First-principles data

Formula	Symmetry	System	experiment	Method	Remark	Result
ScPO<sub>4</sub>	Cmmm, #65	-	-	PBEsol	-	lowest Γ-point phonon frequency excluding acoustic modes (imaginary reported as negative) 126.0 1/cm
LiMn<sub>3</sub>S<sub>4</sub>F<sub>2</sub>	P-3m1, #164	under uniaxial strain of +1% in the [11-20] direction	-	r2SCAN+rVV10	-	average transverse strain -0.332 %
SrSnN<sub>2</sub>O<sub>8</sub>	C2/m, #12	-	-	r2SCAN+D3(BJ)-ATM	doubtful	m<sub>h</sub>* (harmonic average over directions) 2.131 m_0
gamma-Ge<sub>3</sub>N<sub>4</sub>	Fd-3m, #227	pressure: 2.5 GPa	-	TM	-	average volume per atom 9.9 Å³/atom
WMo<sub>5</sub>Pt<sub>2</sub>	P-4m2, #115	-	-	PBEsol	doubtful	DOS within ~0.2 eV of E<sub>F</sub> 1.006 states/eV per atom
Hf2Nb2C3N	Pmmm	-	-	PBEsol	-	mass per unit volume 10.74 g/cc; average nearest-neighbor distance 2.220 Å; unit-cell parameter a 3.197 Å; unit-cell edge length b 4.470 Å; length of lattice vector c 6.412 Å; average Nb-site bond length (6 nearest neighbors) 2.256 Å
In<sub>3</sub>AlAs<sub>2</sub>Sb<sub>2</sub>	Cmm2, #35	under uniaxial strain of +0.5% in the [010] direction	-	PBEsol	-	lowest Γ-point phonon frequency excluding acoustic modes (imaginary reported as negative) 40.66 1/cm
BaZn<sub>2</sub>Ge<sub>2</sub>	I4/mmm, #139	-	-	PBEsol	-	room-temperature resistivity 39.5 μΩ-cm
InSn	P4/mmm, #123	under uniaxial strain of +1% in the [100] direction	-	SevenNet-0 (machine-learned potential)	without LO-TO splitting	top zone-centre optical mode 48 1/cm
SrHfV<sub>2</sub>O<sub>8</sub>	C2/m, #12	under uniaxial strain of +0.75% in the [001] direction	-	HSE06	-	calculated smallest direct gap 4.716 eV
Mg<sub>4</sub>Cu<sub>4</sub>As<sub>3</sub>P	I4mm, #107	-	-	HSE06	-	calculated energy gap 0.27 eV
GeSi<sub>3</sub>C<sub>6</sub>	Cm, #8	pressure: 5 GPa	-	LDA	-	DOS within ~0.2 eV of E<sub>F</sub> 0.143 states/eV per atom
CdCN<sub>2</sub>	R-3m, #166	+1% (0001) biaxial strain	unstrained CdCN2 (R-3m): a = 3.532, c = 14.555 Å (diffraction)	r2SCAN	-	unit-cell parameter a 3.583 Å; length of lattice vector c 14.46 Å; mass per unit volume 4.723 g/cc; average nearest-neighbor distance 1.517 Å; shortest N–neighbor distance in the first coordination shell 1.228 Å; d<sub>max</sub> from N to its first coordination shell 1.228 Å
Zr<sub>3</sub>V<sub>2</sub>Zn	P4/mmm, #123	-	-	r2SCAN	not the ground state; doubtful	heat of formation 0.06 eV atom⁻¹
Cd<sub>4</sub>HgSeTe<sub>4</sub>	Imm2, #44	-	-	PET-OMAD-S (machine-learned potential)	-	incompressibility 41 GPa
In<sub>3</sub>GaP<sub>3</sub>As	Pm, #6	-2.25% (001) biaxial strain	-	HSE06	-	lowest Γ-point phonon frequency excluding acoustic modes (imaginary reported as negative) 57.81 1/cm